PET-OMAD-S (machine-learned potential) run on Ga2AsSb [P3m1], at 4 GPa (remark: without LO-TO splitting) finished: ω_max(Γ) = 266 cm^-1
B3LYP run on NiAs-type barium monoxide, +2.4% strain along the [1-100] axis, no transverse cell relaxation (remark: without LO-TO splitting) finished: ω_max(Γ) = 417 cm^-1 [expt.: unstrained BaO (Fm-3m): highest zone-centre phonon = 146 cm⁻¹ (infrared TO mode)]
DFT-PBEsol run on Pt2Zn4AlSi [P-6m2] (remark: without LO-TO splitting) finished: ω_max(Γ) = 388 cm^-1
DFT-PBEsol run on LaIrCuZn [R3m] finished: heat of formation = -0.35 eV atom⁻¹
r2SCAN+SOC run on OsPdP [F-43m] finished: cell volume per atom = 14.4 Å3/atom
DFT-r2SCAN run on Mg2Pb3S3Se2 [R-3m] finished: electron band mass = 0.31 m_e
r2SCAN-L run on ordered In0.25Al0.75P0.75Sb0.25 [Pmm2] finished: calculated direct band gap = 1.184 eV
r2SCAN+SOC run on PbSi4C [Imm2], uniaxially strained by -2.4% along [010] finished: cell volume per atom = 19.0 Å3/atom
HISS run on monoclinic double perovskite Sr2CrSbO6 [C2/m] finished: cell volume per atom = 12.0 Å3/atom
DFT-r2SCAN run on CaPt3B [P4mm] finished: lowest optical phonon frequency at Γ (imaginary shown as negative) = 91.83 cm^-1
DFT (LDA) run on BeCd3S2Se2 [R3m] finished: calculated electronic band gap = 0.66 eV
HSEsol run on fcc iridium finished: average DOS within approximately ±0.2 eV of the Fermi level = 0.715 states/eV per atom, avg. Fermi velocity v_F = 9.604 10⁵ m/s